Mn₁₁Si₅ (space group Pm-3m), Al dopant on a Si site (site 1 of 3), 1 out of 10; PET-OMat-S (machine-learned potential); ΔE_sub 0.40 eV
AlAg₃(100) surface (space group C2/m), film thickness 10.0 Å; LDA (remark: doubtful: it includes the strain energy of another functional's geometry); surface formation energy 1.34 J/m²
B2 NiMn (space group Pm-3m), Sn substituting for Mn, 1 in 16; PBEsol; DOS within ~0.4 eV of EF 0.819 states/eV per atom; DOS spin polarization near EF -39.60 %; max. atomic spin moment ms 3.449 μB
TiAgIn (space group C2/m), (100) surface, 21.4 Å film; PBEsol; vacuum work function 4.16 eV
Al₆PtSr (space group P4/mmm), neutral Sr self-interstitial, periodic cell with 32 atoms; HSE06; DOS within ~0.4 eV of EF 0.237 states/eV per atom
Pt₃MgO₆ (space group Cmmm), Li dopant on a Mg site, 1 out of 4; mBEEF (remark: doubtful); total spin moment ms of the cell 0.333 μB; max. atomic spin moment ms 0.082 μB
Sn₂CdPbTe₄ (space group C2/m); PET-OMat-S (machine-learned potential) (remark: without LO-TO splitting); highest phonon wavenumber at q = 0 (without LO–TO splitting) 109 cm^-1
Al₄BaO₇ (space group Pmn2₁), Ga dopant on an Al site (site 2 of 2), doped with 12.5% gallium; PBEsol; median of the energy distribution of optical transitions 10.51 eV
ZnCs₂SbH (space group P2₁/m); HSE06; computed bandgap energy 2.09 eV
NiTi₂As(100) surface (space group P2₁/m), film thickness 9.3 Å; HSE06; computed bandgap energy 0.00 eV
PdRhIr (space group P-3m1); PBEsol; DOS within ~0.2 eV of EF 1.273 states/eV per atom; VRH shear modulus G 134.9 GPa; Hill Young's modulus EH 349.6 GPa; c11 524.1 GPa; c12 197.5 GPa; c13 158.5 GPa
BiAu₄Ba (space group F-43m); r²SCAN (remark: doubtful); DOS within ~0.4 eV of EF 0.318 states/eV per atom
Ga₂Co₃V (space group P4/mmm); vdW-DF2 (remark: doubtful: it includes the strain energy of another functional's geometry); ΔHf -0.02 eV/atom
Ca3AuAl3Ge2 (space group P31m), Pb substituting for Al, 1 in 9; HSE06; DOS within ~0.4 eV of EF 0.178 states/eV per atom
NiLa₂Sb (space group Pnma); SevenNet-0 (machine-learned potential); volume 27.7 Å3/atom
HfTiCu3 (space group P4/nmm), (100) surface, 4.8 Å film; PBEsol; surface formation energy 2.26 J/m²
ScTiNi (space group P-62m); SCAN+rVV10; DOS within ~0.4 eV of EF 0.796 states/eV per atom
AgPSe(100) surface (space group Pnma), film thickness 18.4 Å; PBEsol; surface formation energy 0.23 J/m²
Ti3AuH3 (space group Pm-3n); r2SCAN+SOC; DOS within ~0.4 eV of EF 0.464 states/eV per atom
Mo₂WVSi₈ (space group Cmm2); HSE06 (remark: doubtful: it includes the strain energy of another functional's geometry); ΔHf -0.48 eV/atom
Mn₂VAs (space group Fm-3m), Ge dopant on an As site, 1 out of 8; HSE06; DOS within ~0.4 eV of EF 0.338 states/eV per atom
Rb2AgPS4 (space group P-1), (100) surface, 11.5 Å film; HSEsol; computed bandgap energy 3.39 eV; vs measured: bulk Rb2AgPS4 (P-1): band gap 2.6 eV (298 K, diffuse reflectance)
Ga₃NPAs(010) surface (space group Imm2), film thickness 3.7 Å; PBEsol; ionization energy 4.71 eV
Y3LuSi4 (space group Cm); mBEEF; volume 21.2 Å3/atom